Computed values

PdIn2 (I4/mcm) was studied in r²SCAN, where its volume equals 20.5 Å³ per atom.
Within r²SCAN, B7As3Sb4 (R3) is found to have a volume of 16.1 Å³ per atom.
Within r²SCAN, CsSnH (P21/m) is found to have a volume of 34.2 Å³ per atom.
TlNa4Cl5 (Immm) was studied in PET-OMAD-S+D3(BJ) (machine-learned potential), where its volume equals 23.1 Å³ per atom.
In experiments on CsPbBr3 (Pnma), the volume is 39.66 Å³/atom (293 K, diffraction). Within r²SCAN-L, CsPbBr3 (I4/mcm) is found to have a volume of 40.3 Å³ per atom.
Within GAM, ordered Hg0.8Zn0.2Se0.2Te0.8 (R3m) is found to have a volume of 36.5 Å³ per atom.
Co4CuSe8 (F-43m) was studied in PET-OMat-S (machine-learned potential), where its volume equals 19.0 Å³ per atom.
ordered In0.25Al0.75Sb0.5As0.5 (R3m) (-2.25% biaxial strain in the (0001) plane) was studied in r²SCAN, where its volume equals 26.5 Å³ per atom.
Ba4Mg4AsP3O2 (Amm2) (-3% biaxial strain in the (010) plane) was studied in GGA-PBEsol, where its volume equals 20.9 Å³ per atom.
Within r²SCAN, SrHg2Sn2 (P2_1/m) is found to have a volume of 28.6 Å³ per atom.
Within r²SCAN, ordered CaTe0.75S0.25 (Pm-3m) is found to have a volume of 30.5 Å³ per atom.
Within PET-OMAD-S (machine-learned potential), BaSn6 (Cmcm) is found to have a volume of 33.1 Å³ per atom.
Within r²SCAN+rVV10, Zr2PdCu3Al2 (P3m1) is found to have a volume of 15.6 Å³ per atom.
Within SevenNet-l3i5 (machine-learned potential), Hf4MgC2As (P-6m2) (+0.8% uniaxial strain along [0001]) is found to have a volume of 17.3 Å³ per atom.
Measurements on Sr2CoO3Cl (P4/nmm) find a volume of 15.22 Å³/atom (diffraction). Sr2CoO3Cl (P4/nmm) (spins ferromagnetic) was studied in HISS (remark: doubtful), where its volume equals 15.4 Å³ per atom.
Experimentally, unstrained HgTe (F-43m) has a volume of 33.85 Å³/atom (diffraction). HgTe (P3221) (-1.2% uniaxial strain along [0001]) was studied in r²SCAN, where its volume equals 32.6 Å³ per atom.
Within SevenNet-0 (machine-learned potential), Nb12WO33 (C2) (+1% biaxial strain in the (100) plane) is found to have a volume of 14.7 Å³ per atom.
FeCo2Sn (P4/mmm) (-1.6% biaxial strain in the (001) plane) was studied in optPBE-vdW, where its volume equals 13.5 Å³ per atom.
ordered Cu2GeTe0.5S0.5Se2 (Cm) (-1% biaxial strain in the (010) plane) was studied in r²SCAN, where its volume equals 21.5 Å³ per atom.
MoFe3B4 (Cc) was studied in MACE-MPA-0 (machine-learned potential), where its volume equals 8.5 Å³ per atom.
In experiments on Se (P21/c), the volume is 30.13 Å³/atom (diffraction). Within HSE06+D3, Se (Cmme) is found to have a volume of 31.4 Å³ per atom.
Within r²SCAN, Hg7S2Te5 (R3m) (at 1.5 GPa) is found to have a volume of 31.8 Å³ per atom.
Within vdW-DF, TaMo (C2/m) is found to have a volume of 17.4 Å³ per atom.
NaSe (Cmce) was studied in r²SCAN (remark: doubtful: it relaxed to a cell whose proportions differ from the given one's by over 8%), where its volume equals 24.8 Å³ per atom.